With DFT-r2SCAN, we obtain for Rh₂ThSi (space group Cmcm) a ρ_calc of 10.42 g/cm³, an energy of cohesion of 6.50 eV atom⁻¹ and a density of states at the Fermi energy of 0.457 per eV per atom.

Calculations on Eu₂BrF₃ (space group P-3m1) with r2SCAN+rVV10 (remark: the magnetic order is undecided) yield a magnetic moment per atom of 2.33 μB per atom.

Calculations on Eu₃CaSe₄ (space group Cmmm) with r2SCAN+rVV10 yield a ρ_calc of 6.11 g/cm³, a decomposition energy (negative if stable) of 10 meV per atom, an energy of cohesion of 4.87 eV atom⁻¹ and a density of states at the Fermi energy of 0.22 per eV per atom.

With r2SCAN+U, we obtain for VInF₃ (space group P6₃mc) a ρ_calc of 4.06 g/cm³ and a decomposition energy (negative if stable) of 118 meV per atom.

Calculations on Ca5YIr2 (space group P2/c) with DFT-r2SCAN yield a ΔEf of -0.38 eV atom⁻¹.

With DFT-HSE06, we obtain for ordered In₁.₅Al₀.₅F₃ (space group Immm) a computed bandgap energy of 3.53 eV.

Calculations on In₄NaBr₅ (space group Immm) with G0W0 with the Wannier-Mott model (from r2SCAN) (remark: estimated for the indirect exciton, with the direct one at 2.29 eV, and with the binding by the Wannier-Mott model) yield a computed optical band gap (G0W0-BSE) of 1.68 eV.

With PBE with spin-orbit coupling, by independent particles and with the shift to HSE06's gap, at long wavelengths, we obtain for half-Heusler BiRhZr (gap: HSE06, wavelength: 589, thickness: 500) a long-wavelength refractive index (IPA + SOC) of 4.10 and a static birefringence Δn (IPA, with SOC) of 0.000.

With DFT-r2SCAN, we obtain for Al₂BaSi₂ (space group P-3m1) a ΔEf of -0.34 eV atom⁻¹.

With r2SCAN linear response, we obtain for calcium copper oxychloride (space group I4/mmm) an energy width of the spin-wave dispersion from a linear-response (LR) calculation of 527 meV, a Curie-Weiss temperature from linear response of -274 K and a magnon velocity from linear response of 169.3 km s⁻¹. As measured, it has a highest magnon energy of 320 meV (at 15 K, by resonant inelastic x-ray scattering, on a single crystal).

With DFT-r2SCAN, we obtain for NiCs₂O₂ (space group I4/mmm) a ρ_calc of 4.51 g/cm³, a decomposition energy (negative if stable) of -52 meV per atom and an energy of cohesion of 3.64 eV atom⁻¹.

Calculations on Na₄Cs₂Te₃ (space group I4/mmm) with DFT-r2SCAN yield a ρ_calc of 3.62 g/cm³, a decomposition energy (negative if stable) of 4 meV per atom and an energy of cohesion of 2.58 eV atom⁻¹.

Calculations on vanadium dioxide (space group P2₁/c) with DFT-HSE06 yield a largest local moment of 0.77 μB, a magnetization of 0.35 T and an energy advantage of parallel spin alignment over the best alternative arrangement of 7 meV per magnetic atom.

Calculations on SrSiI (space group P-3m1) with optB86b-vdW yield a ΔEf of -0.99 eV atom⁻¹.

Calculations on NbTi₆Na₃O₁₆ (space group P2₁/m) with r2SCAN+rVV10 yield a volume of 13.3 Å³/atom.

Calculations on PaO₂Cl (space group P-3m1) with DFT-r2SCAN yield a high-frequency dielectric constant ε∞ (r2SCAN) of 4.67.

With DFT-r2SCAN, we obtain for SnIn₂ZnN₄ (space group I-42m) a high-frequency dielectric constant ε∞ (r2SCAN) of 9.43.

With r2SCAN+rVV10, we obtain for Co₃Li₆I₁₄ (space group P-1) a ρ_calc of 4.90 g/cm³ and an energy of cohesion of 2.72 eV atom⁻¹.

Calculations on VSc₃C₄ (space group Immm) with DFT-r2SCAN yield a volume of 11.6 Å³/atom.

Calculations on KMgBi (space group P4/nmm) with HSEsol yield a computed bandgap energy of 1.02 eV. Experimentally, it has a band gap of 0.02 eV (single crystal, 5.2 K, scanning tunnelling spectroscopy).

With DFT-r2SCAN, we obtain for VTaB₄ (space group P6/mmm) a ΔEf of -0.73 eV atom⁻¹.

With r2SCAN+U, we obtain for NiAgCs₂F₆ (space group Cmcm) a ρ_calc of 5.57 g/cm³ and a decomposition energy (negative if stable) of 20 meV per atom.

With PBEsol+DMFT at 600 K, we obtain for Co₂Sr₂O₅ (space group P4/nbm) (double counting: following, kelvin: 600) a proportion of states on the magnetic ions at the poorer edge of the DMFT band gap, defined as 0 if the gap is absent or set by a broad band of 65 %.

With DFT-PBE, we obtain for OsV₃B₄ (space group Pmm2) a G-modulus of 169 GPa and a Young's modulus E of 424 GPa.

With DFT-HSE06, we obtain for LiCs₂AsO₄ (space group I-4) a computed bandgap energy of 5.97 eV.

With DFT-PBE, we obtain for Zn₂CsF₅ (space group P-62m) a ρ_calc of 4.34 g/cm³, a decomposition energy (negative if stable) of 34 meV per atom and an energy of cohesion of 3.49 eV atom⁻¹.

With the Bethe-Salpeter equation (on r2SCAN's bands), we obtain for thallium hafnium chloride (space group Fm-3m) a BSE binding energy of the lowest singlet exciton of 1.265 eV, an energy separation from S1 to the first bright excitonic state of 312 meV, an energy spacing from the lowest singlet exciton (S1) to the first nondark one of 312 meV, a total oscillator strength of the lowest bright exciton of 2.59 per nm³, a lowest bright exciton oscillator strength for optimally polarised light of 2.6 per nm³ and an exciton singlet–triplet splitting of 194.0 meV.

Calculations on Hg₈PdCo (space group Pm-3m) with DFT-r2SCAN yield a ρ_calc of 12.28 g/cm³, a decomposition energy (negative if stable) of 75 meV per atom, an energy of cohesion of 1.24 eV atom⁻¹ and a density of states at the Fermi energy of 0.41 per eV per atom.

With r2SCAN+rVV10, we obtain for lithium metaborate (space group Aem2) a ρ_calc of 2.26 g/cm³, a decomposition energy (negative if stable) of 88 meV per atom and an energy of cohesion of 5.92 eV atom⁻¹. In experiments on LiBO2 (P21/c), the density is 2.18 g/cm³.

Calculations on cubic perovskite potassium vanadium trifluoride with DFT-PBE yield a ΔEf of -2.64 eV atom⁻¹.

With DFT-PBE, we obtain for Mg2NiSi (space group P63/mmc) a ΔEf of -0.29 eV atom⁻¹.

With DFT-r2SCAN, we obtain for RbNbS2 (space group P63/mmc) a computed bandgap energy of 0.89 eV.